At the r²SCAN+rVV10 level, Ag3Sn2Ge3P6 in I-43m shows a cell volume per atom of 20.6 A^3/atom. As measured, it has a volume of 20.26 Å³/atom (diffraction).

At the r2SCAN level, BiLu in P-6m2 shows a cell volume per atom of 30.9 A^3/atom.

According to r2SCAN, Ga3GeNi2 in Pnma has a cell volume per atom of 14.8 A^3/atom.

At the r²SCAN+U level, O7Sr2W2 in C2/c shows a cell volume per atom of 13.5 A^3/atom.